Calculated properties

[GW (G0W0@PBE)] SnO2 (P3221): calculated electronic band gap = 2.8 eV [lab value: SnO2 (P42/mnm): band gap 3.6 eV (n-type)]
[GGA-PBE] orthorhombic YV₅Al₇ (Imm2, no. 44): lattice constant a = 5.288 Å, b = 8.851 Å, cell length c = 9.121 Å
[GGA-PBEsol] cubic TaCo₂ (Fd3̄m, no. 227), biaxially strained by -0.5% in the (111) plane: DOS near EF (about ±0.2 eV) = 1.351 states/eV per atom, spin polarization ratio near the Fermi energy = -18.44 %, largest local spin magnetic moment μ_spin = 0.343 Bohr magnetons, E_strain = 1.346 meV atom⁻¹
[GGA-PBE] orthorhombic DyMnAl₄ (Pmma, no. 51): lattice constant a = 7.741 Å, b = 4.004 Å, cell length c = 6.838 Å
[GGA-PBE] hexagonal HfZrVRe₃ (P6₃mc, no. 186), biaxially strained by +3% in the (0001) plane: lattice constant a = 5.456 Å, cell length c = 8.222 Å, ρ = 13.78 g/cm3, average nearest-neighbor distance = 2.733 Å, shortest Zr–neighbor distance in the first coordination shell = 2.993 Å, maximum distance from Zr to its first-shell neighbors = 3.306 Å
[PET-MAD-S 1.6 (machine-learned potential)] monoclinic Nb₃WNi₄Si₄ (Pm, no. 6), biaxially strained by -0.8% in the (001) plane: mean atomic volume = 13 Å³ per atom
[GGA-PBE] rhombohedral AgCu₃OS (R3m, no. 160): mean atomic volume = 17 Å³ per atom
[LDA] w-BN, -3% axial strain in the [0001] direction: calculated minimum direct band gap = 8.190 eV [lab value: BN (hexagonal (layered), P63/mmc): smallest direct gap 6.42 eV (film, 300 K, photocurrent excitation spectroscopy)]
[GGA-PBE] tetragonal SrBiSi₂ (P4/mmm, no. 123), pressure: 0.5 GPa: mean atomic volume = 24 Å³ per atom
[GGA-PBE] rhombohedral ordered Mg₀.₂₅Cd₀.₂₅Zn₀.₅O (R3m, no. 160), biaxially strained by -0.75% in the (0001) plane: mean atomic volume = 13 Å³ per atom
[MACE-MPA-0 (machine-learned potential)] WTiO4 (C2/m) (remark: without LO-TO splitting): maximum zone-center phonon frequency (no LO-TO splitting) = 640 cm⁻¹
[optB86b-vdW] TaMoC2 (P4/mmm): mean atomic volume = 11 Å³ per atom
[vdW-DF-cx] rhombohedral AgInTe₂ (R3m, no. 160), +1.6% (112̄0) biaxial strain, out-of-plane dimension fixed: DOS near EF (about ±0.2 eV) = 0.199 states/eV per atom, mean magnitude of the group velocity on the Fermi surface = 3.312 10⁵ m/s, E_strain = 4.494 meV atom⁻¹, direction-averaged in-plane stress σip (positive for tension) = 1.295 GPa
[SCAN] Pb2HfTiO6 (Fm-3m): harmonic mean of the directional hole effective masses = 0.460 mₑ
[r²SCAN] Cu: bulk modulus K = 164 GPa [lab value: bulk modulus 140 GPa (cold-drawn)]
[LDA] cubic VO₂ (Fm3̄m, no. 225): lattice constant a = 4.654 Å, ρ = 5.466 g/cm3, average nearest-neighbor distance = 2.015 Å [lab value: VO2 (P21/c): density 4.65 g/cm³ (specific gravity)]